Computed values

| Compound | Symmetry | Case | measured | Method | Remark | Result |
|---|---|---|---|---|---|---|
| SnSi5Ge6 | Pm | - | - | PBEsol | - | B0 75 GPa |
| BiSbSeTe2 | R3m, No. 160 | - | - | optB88-vdW | - | VRH shear modulus G 18.20 GPa; Young's modulus E in the Hill approximation 45.53 GPa; c11 71.44 GPa; c12 18.41 GPa; c13 19.46 GPa |
| clinoenstatite-type magnesium metagermanate | - | - | MgGeO3 (Pbca): optical gap 5.68 eV (polycrystal, 295 K, diffuse reflectance) | revPBE+D3 | - | calculated width of the largest electronic gap close to EF 2.643 eV; calculated ε(lowest unoccupied) − ε(highest occupied) 2.643 eV |
| germanium | P43212, No. 96 | - | a = 5.927, c = 6.969 Å (simple tetragonal st12 (Ge-III), X-ray diffraction) | PBE | - | lattice constant a 6.016 angstrom; lattice constant c 7.163 angstrom |
| wurtzite AlN | P63mc | Sn substituting for Al, 1 in 24 | - | MACE-MPA-0 (machine-learned potential) | - | energy of substitution 3.85 eV |
| KRbAgAlF6 | F-43m, No. 216 | neutral missing silver atom (v_Ag), supercell of 40 atoms | - | PBEsol | - | net spin magnetisation per cell 1 μ_B; max. atomic spin moment ms 0.230 μ_B |
| iron(III) chloride | - | 2D form | - | PBE | not the ground state | magnetization M 1.25 μB per atom |
| Ga2TeSe | P63mc, No. 186 | - | GaTe0.5Se0.5 (alloy, monoclinic, C2/m): band gap 1.8 eV (nanostructure, photoluminescence) | PBE0@PBE | - | calculated width of the largest electronic gap close to EF 1.516 eV; calculated ε(lowest unoccupied) − ε(highest occupied) 1.516 eV |
| (100) AgCu2Sn2 surface | C2/m, No. 12 | 11.6 Å thick film | - | PBEsol | doubtful | electronic DOS in a window of about ±0.2 eV centered on the Fermi energy 0.362 states/eV per atom |
| CoNiGeSi | P21/m, No. 11 | - | - | MACE-MPA-0 (machine-learned potential) | - | ΔEf -0.41 eV atom⁻¹ |
| gallium(III) nitride | - | (10-10)-oriented slab, thickness ≈ 8 Å | - | PBEsol | - | lattice constant a 3.181 angstrom; lattice parameter b 5.184 angstrom; mean nearest-neighbour distance 1.872 angstrom; thickness d from the bottommost to the topmost atom 6.390 angstrom |
| Y3InP2N2 | P4/mmm, No. 123 | - | - | HSEsol | - | calculated VBM–CBM gap 0.00 eV |